Calculated properties

We ran AM05 on InCuO (#28) (at a pressure of 2 GPa) (remark: doubtful: the gap is so narrow that the bands may be crossed or inverted) and found that its calculated smallest direct gap is 0.436 eV.

We ran GW (G0W0 from PBE) on MgZnO$_{2}$ (#156) (+0.8% [0001] uniaxial strain) and found that its calculated smallest direct gap is 3.388 eV. In experiments on MgZnO2 (alloy, P63mc), the band gap is 4.5 eV (film).

We ran PBE+D3(BJ) on Ga$_{8}$TeSe$_{7}$ (#156) (-2.4% (0001) biaxial strain, out-of-plane dimension fixed) and found that its calculated smallest direct gap is 0.591 eV.

When Pb2SeTe (R3m) is calculated with HSE06, the calculated smallest direct gap is 1.546 eV. In experiments on PbSe0.5Te0.5 (alloy, Fm-3m), the band gap is 0.3 eV (300 K, optical gap).

When CdMgZn$_{2}$Se$_{4}$ (#111) (+2.4% biaxial strain parallel to (110)) is calculated with HSE06@PBE, the calculated smallest direct gap is 1.827 eV.

We ran HSE06@PBE on Mg$_{2}$GeO$_{2}$Se$_{2}$ (#8) (-1.5% [010] uniaxial strain) and found that its calculated smallest direct gap is 1.625 eV.

When rhombohedral GeTe (+1.6% biaxial strain parallel to (11$\bar{2}$0)) is calculated with HSE06@PBE, the calculated smallest direct gap is 0.891 eV.

When In$_{2}$GaAlAs$_{4}$ (#8) (constrained to the In$_{2}$GaAlP$_{4}$ lattice) is calculated with PBE, the calculated smallest direct gap is 0.664 eV.

When BaCdAsF (P4/nmm) is calculated with PBE, the calculated smallest direct gap is 0.979 eV.

When 9R-BaGeO$_{3}$ is calculated with PBE, the calculated smallest direct gap is 1.350 eV.

When a nanosheet of PbO (biaxially strained in plane by -1%) is calculated with HSE06@PBE, the calculated smallest direct gap is 3.611 eV.

When β-Si$_{3}$N$_{4}$ (-1% [0001] uniaxial strain) is calculated with GFN1-xTB (tight binding), the calculated smallest direct gap is 5.111 eV. When unstrained Si3N4 (c (cubic), Fd-3m) is measured, the band gap is 4.8 eV.